Simulation summary

Compound	Symmetry	Case	Functional	Remark	E_f [eV per atom]	observed
ordered In0.5Ga1.5O3	R-3, rhombohedral	R-3 order with 50% unlike pairs	DFT-PBEsol	-	-1.85	-
diindium trioxide (In2O3)	Pnma, orthorhombic	-	DFT-PBEsol	doubtful: it includes the strain energy of another functional's geometry	-1.46	In2O3 (Ia-3): formation enthalpy -925.8 kJ/mol (298 K, Kubaschewski thermochemical tables)
Nb3SnS8	R3m, rhombohedral	-	MACE-MPA-0 (machine-learned potential)	doubtful: it includes the strain energy of another functional's geometry	-0.74	-
Hf3Ge3N8	Imm2, orthorhombic	-	PET-OMat-S+D3(BJ) (machine-learned potential)	-	-0.83	-
spinel nickel(II) chromite	Fd-3m, cubic	-	DFT-PBE	doubtful: it includes the strain energy of another functional's geometry	-1.61	formation enthalpy -1375.7 kJ/mol (cubic, 298 K)
CsTlBrF2	Imm2, orthorhombic	-	PET-MAD-S 1.6 (machine-learned potential)	-	-2.09	-
ordered PbS0.4Se0.6	R-3m, rhombohedral	-	DFT-PBEsol	-	-0.62	-
Pb3SiC2	P3m1, trigonal	-	SCAN	doubtful: it includes the strain energy of another functional's geometry	0.78	-
HfCrN2	P-3m1, trigonal	-	SevenNet-l3i5 (machine-learned potential)	-	-0.78	-
YSc2N3	P4/mmm, tetragonal	-	DFT-PBEsol	doubtful: it includes the strain energy of another functional's geometry	-1.93	-
HfFePdSi2	I-4m2, tetragonal	-	PET-OMat-S (machine-learned potential)	-	-0.61	-
La2MnTiO6	Fm-3m, cubic	-	DFT-PBE	doubtful: it includes the strain energy of another functional's geometry	-2.89	-
LaAlNb2O8	Cm, monoclinic	-	DFT-r2SCAN	-	-3.09	-
IrCuAl2	P4/mmm	-	DFT (LDA)	-	-0.56	-
VMoH	Cm	-	PET-OMat-S (machine-learned potential)	-	-0.10	-
bismuth orthotantalate (BiTaO4)	Pmn2_1, orthorhombic	-	DFT-PBEsol	-	-2.12	-
Co2PtSi6	Immm, orthorhombic	-	DFT-r2SCAN	doubtful: it includes the strain energy of another functional's geometry	-0.43	-
Sr2NbSnO6	P4/mmm, tetragonal	-	rVV10	doubtful: it includes the strain energy of another functional's geometry	-2.66	-
Cd3HgSeSTe2	P3m1	-	WC	doubtful: it includes the strain energy of another functional's geometry	-0.36	-
NaLaAg10	P6/mmm, hexagonal	-	DFT-PBE	doubtful: it includes the strain energy of another functional's geometry	-0.08	-
SrAl2TiO6	I-42m, tetragonal	-	DFT-PBEsol	-	-2.87	-
Hf3SnSSe7	-	2D sheet	MS2	doubtful: it includes the strain energy of another functional's geometry	-1.14	-
Ni2PI	P3m1, trigonal	-	DFT-PBE	doubtful: it includes the strain energy of another functional's geometry	0.00	-
InAg7O4	C2/m, monoclinic	-	r²SCAN+rVV10	doubtful: it includes the strain energy of another functional's geometry	-0.22	-
Lu2IrCoC2	Pmmm	-	MACE-MPA-0 (machine-learned potential)	-	-0.48	-
Na4OsN2S	P4/mmm, tetragonal	-	DFT (LDA)	doubtful: it includes the strain energy of another functional's geometry	-0.63	-
ordered Zr0.75Ti0.25S2	-	2D sheet	PET-OMat-S+D3(BJ) (machine-learned potential)	-	-1.49	-
MoO3-II	P21/m	-	DFT (LDA)	doubtful: it includes the strain energy of another functional's geometry	-2.18	MoO3 (molybdite, Pnma): formation enthalpy -745.2 kJ/mol, or -1.931 eV/atom (298 K)
Li2VNbS6	R3, rhombohedral	-	SevenNet-l3i5 (machine-learned potential)	-	-0.83	-
Mg3La3TlGa2	P-6, hexagonal	-	WC	doubtful: it includes the strain energy of another functional's geometry	-0.45	-
ordered Mg0.5Zn0.5Cl2	P2/m, monoclinic	-	PET-OMat-S+D3(BJ) (machine-learned potential)	-	-1.75	-
ordered Sc0.5Al0.5N	R-3m, rhombohedral	-	DFT-r2SCAN	doubtful: it includes the strain energy of another functional's geometry	-1.76	-